Zn₄Hg₂SeTe₅ (Cm) was studied in mBEEF, where its calculated largest eigenvalue gap in the neighborhood of the Fermi level equals 0.592 eV and its calculated energy gap between occupied and unoccupied states equals 0.592 eV. The (112̄0) surface plane of Sr₃NBi (P6₃/mmc) (slab thickness = 10.9 Å) was studied in r2SCAN meta-GGA, where its surface energy γ equals 0.7 J m-2. The (110) surface plane of AlAu₅Mg₄ (P4/mmm) (slab thickness = 9.2 Å) was studied in MACE-MPA-0 (machine-learned potential), where its surface energy γ equals 0.7 J m-2. The (010) surface of SrTlO2Br (P21/m) (8.7 Å film) was studied in TASK, where its calculated minimum direct energy gap equals 3.338 eV. Within HISS+SOC, the (010) surface plane of HgGeSe (P2₁/m) (slab thickness = 4.0 Å) is found to have an electron affinity χ of 3.7 eV. Within TM, lanthanum replacing yttrium (La_Y) (next to 3 As and 3 Te) in Y₃AsTe₂ (P3̄m1) (1 out of 12) is found to have a DOS near EF (about ±0.4 eV) of 0.495 states/eV per atom. Within PET-OMat-S (machine-learned potential), Ag₃Ni₂PtO₆ (C2/m) is found to have an atomic volume of 13 Å3/atom. Within HSE06 hybrid DFT, lead replacing antimony (Pb_Sb) (7-fold site) in Ba₅Sb₄ (P2₁/c) (1 out of 16) (remark: doubtful: differences from other cells or methods may come from unequal k-meshes, smearings or other settings) is found to have a maximum local spin moment of 0.409 μ_B. Within PBEsol+DMFT, the (0001) surface plane of NiPd₃Sb₈ (R3̄) (slab thickness = 7.4 Å) is found to have a highest long-lived on-site d-electron moment in the paramagnetic (PM) phase of 0.045 μ_B, a maximum short-time (τ = 0) d-shell moment of 0.966 μ_B and a mass enhancement factor of 1.034. Within r2SCAN meta-GGA, Sn substituting for Al (site 3 of 3) in Ca2Ag4Al5 (Fmmm) (1 in 15) is found to have an a of 5.492 Å, a b lattice parameter of 9.495 Å, a cell parameter along the c axis of 17.35 Å, a ⟨d⟩ from the doped site to its 6 NNs of 2.766 Å and a lattice volume change on a per-atom basis of 1.491 %. The (001) surface plane of RhIr₂ (Immm) (slab thickness = 12.1 Å) was studied in v2-sregTM, where its vacuum work function equals 4.9 eV. A (001) film of RuNiSi (about 10 Å thick (on the ordered crystal's own axes), with Ir for the outermost Ni) was studied in mBEEF, where its vacuum work function equals 5.0 eV. The (100) surface plane of CuNiYSi₂ (I4̄m2) (slab thickness = 7.9 Å) was studied in HSE06 hybrid DFT, where its vacuum work function equals 4.2 eV. The (110) surface of Co2Hf3Si4 (C2/m) (3.6 Å film) was studied in HSE06 hybrid DFT, where its calculated Eg equals 0.0 eV. Ge9Si5 (Cm) was studied in r2SCAN meta-GGA, where its a equals 17.20 Å, its b lattice parameter equals 3.949 Å and its cell parameter along the c axis equals 9.667 Å. Within r2SCAN meta-GGA, the (100) surface of Au3GeSb (P-1) (8.5 Å film) is found to have a vacuum work function of 4.7 eV. Within HSE06 hybrid DFT, a neutral zirconium vacancy defect (v_Zr) (next to 3 C) in InZr₃CN (P3̄m1) (36-atom supercell) is found to have a DOS near EF (about ±0.4 eV) of 0.356 states/eV per atom. Within rev-vdW-DF2, AlPt₄Sr₂Si₃ (P4̄m2) is found to have a DOS near EF (about ±0.4 eV) of 0.534 states/eV per atom. Strontium replacing titanium (Sr_Ti) in B2 RuTi (1 out of 16) was studied in r2SCAN meta-GGA, where its a equals 3.094 Å, its ⟨d⟩ from the doped site to its 8 NNs equals 2.806 Å and its lattice volume change on a per-atom basis equals 2.686 %. The (112̄0) surface plane of Cu₂NiRu (R3m) (slab thickness = 3.9 Å) was studied in r2SCAN meta-GGA (remark: doubtful: the cells may be in different spin or electronic states, so their differences needn't come from the stated change), where its surface energy γ equals 2.2 J m-2. NiCoZr₂Ge₂ (P4̄m2) was studied in SevenNet-0 (machine-learned potential), where its atomic volume equals 16 Å3/atom. The neutral chlorine self-interstitial (Clᵢ) in InLa₄Cl₅ (P1̄) (30-atom supercell) was studied in HSEsol, where its DOS near EF (about ±0.4 eV) equals 0.310 states/eV per atom. Within MACE-MPA-0 (machine-learned potential), RhFeSrP₂ (I4̄m2) is found to have an elastic tensor component C44 of 21.10 GPa, a Poisson's ratio (Voigt–Reuss–Hill average) of 0.315, a polycrystalline longitudinal elastic wave velocity vl of 4.744 km s⁻¹, an isotropic aggregate VS of 2.464 km s⁻¹ and an elastic-constant Debye temperature TD of 314.8 K. AlIn₅ (Cmmm) was studied in optPBE-vdW (remark: doubtful), where its DOS near EF (about ±0.4 eV) equals 0.482 states/eV per atom. Within PBEsol+DMFT, a neutral selenium vacancy defect (v_Se) (site 4 of 4) in CrTa₃Se₈ (P6̄m2) (36-atom supercell) (remark: not the ground state) is found to have a highest long-lived on-site d-electron moment in the paramagnetic (PM) phase of 2.567 μ_B and a maximum short-time (τ = 0) d-shell moment of 3.013 μ_B. Cd substituting for Ca in CaFeCoC2 (I-4m2) (1 in 5) was studied in TM, where its DOS near EF (about ±0.4 eV) equals 0.410 states/eV per atom. A neutral La vacancy in La3ZrSb5 (P63/mcm) (36-atom cell) was studied in HISS, where its DOS near EF (about ±0.4 eV) equals 0.344 states/eV per atom. The (101) surface plane of Ga₄V₂Zr (I4/mmm) (slab thickness = 8.0 Å) was studied in HSE12s, where its calculated Eg equals 0.0 eV. Experiment gives MnAlGe (P4/nmm) an ordered moment of 1.4 μB (powder, for Mn, neutron diffraction). Within DFT-LDA, Cu2Sb-type manganese aluminum germanide is found to have a DOS near EF (about ±0.4 eV) of 0.626 states/eV per atom, a spin polarization near the Fermi level of -32.29 % and a maximum local spin moment of 1.958 μ_B. Lutetium replacing yttrium (Lu_Y) (6-fold site) in RuY₇I₁₂ (R3̄) (1 out of 14) was studied in r2SCAN meta-GGA, where its ΔE_sub equals 0.4 eV. The (100) surface plane of ThP₂S₆ (P4₂/m) (slab thickness = 13.9 Å) was studied in DFT (PBEsol), where its surface energy γ equals 0.3 J m-2. Within r2SCAN+SOC, a neutral aluminum vacancy defect (v_Al) in AlCdCuS₃ (Cm) (36-atom host supercell, chemical potentials taken from the elemental phases) (remark: doubtful: it includes the strain energy of another functional's geometry) is found to have a formation energy of 4.6 eV.